First-principles data

According to DFT-PBEsol, EuAgAs [P63/mmc] has a maximum site-projected spin moment of 6.998 μB.
At the DFT-PBE level, rock salt sodium fluoride(001) surface [#225] (t_film = 11.7 Å) shows an IP of 6.81 eV.
At the DFT-PBEsol level, monoclinic As1 Ga1 In1 P1(010) surface [#6] (t_film = 6.1 Å) shows a surface formation energy of 0.70 J/m^2.
At the PW91 level, the (111) surface of Cu [Fm-3m] (16.4 Å film) shows an average DOS within approximately ±0.2 eV of the Fermi level of 0.309 states/eV per atom.
According to DFT-PBE, tetragonal ordered Si₀.₅Ge₂.₅N₄ [#82] has a static dielectric constant κ of 11.6.
According to PET-MAD-S 1.6 (machine-learned potential), hexagonal Al5 W1 [#182] has a cell volume per atom of 15.1 Å^3/atom.
According to DFT (r2SCAN), orthorhombic Si4 Ta1 Ti1(010) surface [#38] (t_film = 3.5 Å) has a surface formation energy of 2.11 J/m^2.
According to r²SCAN+rVV10, orthorhombic Ir1 Si2 Ti1(010) surface [#26] (t_film = 9.3 Å) (remark: doubtful: it includes the strain energy of another functional's geometry) has a surface formation energy of 1.92 J/m^2.
According to DFT-PBE, orthorhombic As2 Ga1 Li1 Na2(110) surface [#64] (t_film = 9.2 Å) has a mean NN distance of 2.666 Å, an extent of the slab's atomic coordinates along the surface normal of 7.532 Å and a minimum distance between any two atoms of 2.374 Å.
Measurements on ZrO2 (P21/c) find a band gap of 5.5 eV. At the BLYP level, m-zirconia shows a theoretical largest gap near EF of 3.706 eV and a theoretical energy of the lowest unoccupied state relative to the highest occupied state of 3.706 eV.
According to PET-MAD-S 1.6 (machine-learned potential), the (110) surface of SrB6 [Pm-3m] (14.8 Å film) has a surface formation energy of 3.25 J/m^2.
At the DFT-PBEsol level, a neutral silicon-on-germanium antisite defect (SiGe) (next to 3 Si and 1 Sn) in rhombohedral ordered Sn₀.₂₅Si₀.₂₅Ge₀.₅ [#160] (28 atoms per supercell, pure elements as reference) shows a formation energy of 0.14 eV.
At the DFT (LDA) level, rhombohedral C2 Ta1 Y1(101̄0) surface [#166] (t_film = 5.6 Å) shows a vacuum work function of 4.08 eV.
At the DFT-PBE level, rhombohedral As1 Li2 P1 Zn2(112̄0) surface [#160] (t_film = 4.1 Å) shows a theoretical electronic band gap of 1.53 eV.
According to DFT-PBE, rhombohedral Al1 As1 Bi1 Ga1(112̄0) surface [#160] (t_film = 6.5 Å) has a surface formation energy of 0.40 J/m^2.
According to MACE-MPA-0 (machine-learned potential), a neutral oxygen-site vacancy (VO) (site 3 of 4) in monoclinic Nb1 O5 Ta1 [#11] (28 atoms per supercell, pure elements as reference) (remark: doubtful) has a formation energy of 5.35 eV.
When ZnSe (F-43m) is measured, the ionisation energy is 6.7 eV (approximate value). At the DFT-PBEsol level, wurtzite zinc selenide(112̄0) surface (t_film = 4.0 Å) shows an IP of 6.02 eV.
As measured, YF3 (Pnma) has a volume of 11.96 Å³/atom (diffraction). At the PET-MAD-S 1.6+D3(BJ) (machine-learned potential) level, cubic yttrium fluoride [#221] shows a cell volume per atom of 20.5 Å^3/atom.
At the DFT-PBEsol level, rutile vanadium dioxide(100) surface [#136] (t_film = 6.8 Å) shows an average DOS within approximately ±0.2 eV of the Fermi level of 0.429 states/eV per atom, a spin polarization P close to the Fermi level of 76.06 % and a maximum site-projected spin moment of 1.442 μB.
At the hybrid DFT (HSE06) level, a 2D sheet of Br8 Cd2 Co1 Fe1 shows a maximum site-projected spin moment of 3.647 μB.
At the rVV10 level, CsCl-type ScRh(110) surface (t_film = 13.5 Å) shows a vacuum work function of 4.25 eV.
At the DFT-PBEsol level, a substitutional copper impurity at the iron site (CuFe) in tetragonal Fe1 Pb4 Pd1 [#97] (12.5% Cu-doped) shows a unit-cell parameter a of 6.849 Å, a c lattice constant of 5.724 Å, an average nearest-neighbor distance at the 10-coordinate dopant site of 2.934 Å and a lattice volume change on a per-atom basis of 0.399 %.
According to revPBE, cubic Al1 Au1 La1 Mg1(110) surface [#216] (t_film = 10.2 Å) has an average DOS within approximately ±0.2 eV of the Fermi level of 0.691 states/eV per atom.
According to PET-OMat-S (machine-learned potential), orthorhombic gallium dichloride(001) surface [#52] (t_film = 4.7 Å) has a surface formation energy of 0.01 J/m^2.